First-principles data

According to r²SCAN+rVV10, Ga2Cu3Ni3 (space group Pmmm, orthorhombic) has an average volume per atom of 11.4 Å³ per atom.
According to HSE06, Al2LuYO6 (space group P-3m1, trigonal) has a calculated electronic band gap of 5.31 eV.
According to vdW-DF3-opt2, SrAuAs (space group P63/mmc) has a c44 of 28.16 GPa, a polycrystalline Poisson's ratio ν (Hill average) of 0.261, a longitudinal wave velocity of the polycrystalline aggregate of 3.645 km/s, a S-wave velocity of the polycrystalline material of 2.074 km/s and a Debye temperature from elastic constants of 236.1 K.
According to PET-OMat-S (machine-learned potential), BiCdSeS (space group R3m, rhombohedral) (remark: without LO-TO splitting) has a highest Γ-point phonon frequency of 169 cm^-1.
According to MACE-MPA-0 (machine-learned potential), PtRhScMg (space group P-42m, tetragonal) has an average volume per atom of 16.2 Å³ per atom.
According to PBEsol+DMFT, Ir5V (space group Cmmm, orthorhombic) has a max. long-lived d moment (PM state) of 0.083 Bohr magnetons, a largest unscreened (instantaneous) d-shell local moment of 1.799 Bohr magnetons and a QP mass enhancement of 1.036.
At the PBEsol+U level, potassium manganese chloride (KMnCl3) (space group Pm-3m, cubic) ((111) biaxial strain, ε = -2%) shows a calculated electronic band gap of 4.14 eV.
According to OFR2, Hf6CoSe2 (space group P-62m) has a DOS near EF (about ±0.2 eV) of 0.523 states/eV per atom.
According to HSE06, Zn4CdO5 (space group I4/mmm, tetragonal) has an a-axis length of 3.127 angstrom, a cell parameter along the c axis of 21.75 angstrom, a density of 7.089 g cm⁻³, an average distance from each atom to its closest neighbor of 2.097 angstrom, a minimum first-shell distance around Zn of 2.062 angstrom and a largest Zn–ligand distance in the first coordination shell of 2.318 angstrom.
According to HSE06+D3(BJ), W3NbSe7Te (space group P3m1, trigonal) ([1-100] axis strained by +3%, remaining dimensions unchanged) has a DOS near EF (about ±0.4 eV) of 0.197 states/eV per atom, a strain energy Es of 9.570 meV atom⁻¹ and a stress along the uniaxial loading direction (positive for tension) of 5.354 GPa.
According to PET-MAD-S 1.6 (machine-learned potential), SnMg2S2Te (space group P3m1, trigonal) has a Voigt–Reuss–Hill shear modulus of 26.60 GPa, a Young's modulus E in the Hill approximation of 68.59 GPa, a c11 of 90.16 GPa, a c12 of 38.76 GPa, a c13 of 33.35 GPa and a c33 of 96.64 GPa.
According to PBEsol, ScY3O6 (space group R-3, rhombohedral) ((10-10) biaxial strain, ε = +0.75%) (remark: doubtful) has a mh* (harmonic average over directions) of 1.586 m_e.
According to HSE06, Zn3LaO4 (space group Pm-3n, cubic) has a calculated electronic band gap of 0.00 eV.
At the r²SCANh level, C8H8O2Se2 (space group P-1, triclinic) shows a calculated lowest direct band-gap energy E_dir of 1.806 eV.
In experiments on unstrained BaNiO3 (P63/mmc), the volume is 13.20 Å³/atom (diffraction). According to vdW-DF3-opt2, 2H-BaNiO3 (space group P63/mmc) (+2% biaxial strain in the (11-20) plane) has an average volume per atom of 13.6 Å³ per atom.
According to PET-MAD-S 1.6+D3(BJ) (machine-learned potential), Cd4PbSe5 (space group Imm2, orthorhombic) ([001] axis strained by -4.5%, remaining dimensions unchanged) has a strain energy Es of 8.930 meV atom⁻¹ and a stress along the uniaxial loading direction (positive for tension) of -2.100 GPa.